DFT results

NiSi (space group Pmmn), Al substituting for Si, 1 in 16 by PBEsol -> density of states within about 0.4 eV of the Fermi level 0.255 states/eV per atom
Mn$_{2}$P$_{2}$As$_{3}$BrCl$_{2}$ (space group Cm) by PBE -> density of states within about 0.4 eV of the Fermi level 0.219 states/eV per atom, spin polarisation near the Fermi level 19.66 %, largest spin moment on one atom 3.903 μB
NiCuAl (space group P3m1), neutral $\mathrm{Ni_{Al}}$ center, simulation box of 27 atoms by PBEsol (remark: doubtful: the average over energy may be far from the value at the Fermi level itself, and can even change the other way) -> density of states within about 0.4 eV of the Fermi level 0.617 states/eV per atom
V$_{2}$RhCoGe$_{2}$ (space group Pmn2$_{1}$) by vdW-DF-cx -> density of states within about 0.4 eV of the Fermi level 0.938 states/eV per atom
BaSrHf6O12 (space group R3m) by LAK -> density of states within about 0.4 eV of the Fermi level 0.454 states/eV per atom
Li$_{2}$ZnSi$_{3}$ (space group Cm), $\mathrm{In_{Si}}$ center (next to 3 Li and 4 Si), 1/12 substitution by PBE -> density of states within about 0.4 eV of the Fermi level 0.159 states/eV per atom
PtNiGeSi (space group Pm), neutral $\mathrm{Ni_{Ge}}$ center (8-fold site), simulation box of 32 atoms by PBE -> density of states within about 0.4 eV of the Fermi level 0.380 states/eV per atom
MoSi$_{5}$C$_{6}$ (space group Cm), $\mathrm{B_{C}}$ center (site 6 of 6), 1/18 substitution by PBEsol -> density of states within about 0.4 eV of the Fermi level 0.218 states/eV per atom
β-Co by revTPSS -> density of states within about 0.4 eV of the Fermi level 1.022 states/eV per atom, spin polarisation near the Fermi level -70.92 %, largest spin moment on one atom 1.668 μB; vs measured: Co (cubic close-packed (fcc), nanocrystalline, Fm-3m): ordered moment = 1.8 μB (film, 21.6 nm, for Co, 300 K, SQUID magnetometry)
RuWO$_{5}$ (space group Amm2), biaxially strained by +0.75% in the ordered crystal's own (100) plane by PBE (remark: doubtful: the average over energy may be far from the value at the Fermi level itself, and can even change the other way) -> density of states within about 0.4 eV of the Fermi level 0.253 states/eV per atom
Ta$_{3}$WS$_{8}$, 2D sheet by PBEsol (remark: doubtful) -> density of states within about 0.4 eV of the Fermi level 0.505 states/eV per atom
PdPTe (space group Cm), neutral $\mathrm{H_{i}}$ center, simulation box of 24 atoms by LDA -> density of states within about 0.4 eV of the Fermi level 0.391 states/eV per atom
Hf5CN4 (space group Immm), Cl substituting for N (site 2 of 2), 25% Cl by PW91 -> density of states within about 0.4 eV of the Fermi level 0.407 states/eV per atom
Pd$_{5}$CdSe (space group P4/mmm), $\mathrm{Pt_{Pd}}$ center (11-fold site), 5% Pt substitution by PBE -> density of states within about 0.4 eV of the Fermi level 0.383 states/eV per atom
VO$_{2}$(R), (001) biaxial strain, ε$_{∥}$ = +1.6% by WC -> density of states within about 0.4 eV of the Fermi level 0.507 states/eV per atom, spin polarisation near the Fermi level 77.89 %, largest spin moment on one atom 1.014 μB
Ru$_{3}$Al$_{2}$Si (space group P-3m1) by PW91 -> density of states within about 0.4 eV of the Fermi level 0.516 states/eV per atom, energy of mixing from RuAl and RuSi in the Pm-3m structure -53.15 meV/atom